We ran optB86b-vdW on V₂Zn₃O₈ (No. 2) and found that its calculated Eg^dir is 2.758 eV. Experiment gives V2Zn3O8 (Cmce) a band gap of 2.96 eV (powder, UV-vis absorption edge with integrating sphere). When KRb3Pt2H4 (P-4m2) (-0.8% uniaxial strain along [100]) is calculated with r2SCAN+D3(BJ), the calculated Eg^dir is 2.158 eV. We ran r²SCAN on rock-salt SnTe (No. 225) (+1% [110] uniaxial strain) (remark: doubtful: the gap is so narrow that the bands may be crossed or inverted) and found that its calculated Eg^dir is 0.134 eV. In the lab, unstrained SnTe (Fm-3m) shows a band gap of 0.3 eV (0 K). We ran AM05 on RbK₃Ge₂As₄ (No. 8) (ε = +2% along [100], all other strain components zero) and found that its calculated Eg^dir is 1.083 eV. When Cs2Y2MgCdSe6 (Amm2) (on the lattice of Cs2Y2MgZnSe6) is calculated with HSE06, the calculated Eg^dir is 3.318 eV. When ZnCd₂CaTe₄ (No. 160) is calculated with PBE0, the calculated Eg^dir is 2.457 eV. When Zn₂SnCdTe₄ (No. 82) (+0.75% [001] uniaxial strain) is calculated with PBEsol+D3(BJ), the calculated Eg^dir is 1.365 eV. When BeAg2SiTe4 (I-42m) is calculated with PBEsol (remark: doubtful: the gap is so narrow that the bands may be crossed or inverted), the calculated Eg^dir is 0.111 eV. We ran LDA on AlGeTe₃ (No. 162) and found that its calculated Eg^dir is 0.896 eV. We ran HSE06 on Ag₂B₂SeTe₃ (No. 5) (under biaxial strain of +3% in the (001) plane) and found that its calculated Eg^dir is 1.779 eV. We ran AM05 on SrCaSe6 (P-4) and found that its calculated Eg^dir is 1.117 eV. When Al₂Ga₅SbAs₆ (No. 160) is calculated with MS2 (remark: doubtful: the gap is so narrow that the bands may be crossed or inverted), the calculated Eg^dir is 0.079 eV.